r2SCAN gives beta-NaFeO2-type lithium thiogallate (100) (16.4-Å-thick slab) a computed E_g^dir of 2.939 eV. As measured, bulk LiGaS2 (Pna21) has a band gap of 3.93 eV (300 K, optical absorption).